Crystal	Space group	System	expt.	Method	Volume [Å³/atom]
L10 ZnPt	-	-	volume = 14.40 Å³/atom (diffraction)	PET-OMat-S (machine-learned potential)	14.6
Lu2CH2	I-4m2	-	-	DFT (PBEsol)	19.3
Cd4HgSe2Te3	Imm2	-0.5% biaxial strain in the (100) plane	-	Stillinger-Weber (force field)	31.1
Ag3CsS2	C2/m, no. 12	-	volume = 24.09 Å³/atom (diffraction)	PBEsol+D3(BJ)	22.0
TaAlO4	I-4m2, no. 119	-	TaAlO4 (C2/m): volume = 11.73 Å³/atom (diffraction)	DFT (PBEsol)	11.5
Ga2PAs	P3m1, no. 156	-	-	r²SCAN+D3(BJ)	21.4
MgZnSc4Se8	F-43m	-1% biaxial strain in the (001) plane	-	MACE-MPA-0 (machine-learned potential)	24.7
gamma-Si3N4	-	at 4 GPa	Si3N4 (P63/m) at ambient pressure: volume = 10.39 Å³/atom (150 K, diffraction)	DFT (PBE)	8.4
Co	Fm-3m, no. 225	spins alternating (001) planes	Co (Fm-3m): volume = 11.13 Å³/atom (291 K, diffraction)	r2SCAN meta-GGA	11.1
AlIn2AsSb2	Imm2, no. 44	-	-	DFT (PBEsol)	30.4
Zr3Hf	P6_3/mmc, no. 194	-	-	PET-OMAD-S (machine-learned potential)	22.3
Ta2LiKO6	R32, no. 155	at 8 GPa	-	r2SCAN meta-GGA	11.4
Zr2PbBaO6	Pmm2, no. 25	-1.5% biaxial strain in the (010) plane	-	DFT (PBE)	14.7
Ga3PNSb	P3m1, no. 156	-	-	DFT (PBE)	20.9
Bi2Sb2Se3Te3	Cm, no. 8	at 4.5 GPa	-	PBE+D3(BJ)	27.4
Ti2ZrN3	I4/mmm, no. 139	-	-	r2SCAN meta-GGA	10.5
antifluorite Rb2Se	-	at 1 GPa	Rb2Se (Fm-3m) at ambient pressure: volume = 42.97 Å³/atom (diffraction)	DFT (PBEsol)	39.6
TaLi7O6	R3, no. 146	-1% uniaxial strain along [0001]	-	MACE-MPA-0 (machine-learned potential)	9.5
TaScC2	P6_3/mmc, no. 194	-	-	DFT (PBE)	11.8
AuAgGa4	Pmn21	-0.8% biaxial strain in the (010) plane	-	DFT (PBEsol)	17.5
In2GaAsSb2	P3m1, no. 156	-	-	DFT (PBE)	32.0
ZnMgO2	P3m1, no. 156	-	-	r2SCAN meta-GGA	11.8
Sc3InO6	Cm, no. 8	-	-	PET-MAD-S 1.6 (machine-learned potential)	12.3
AlAgSSe	R3m, no. 160	+3% biaxial strain in the (0001) plane	-	revPBE+D3(BJ)	23.2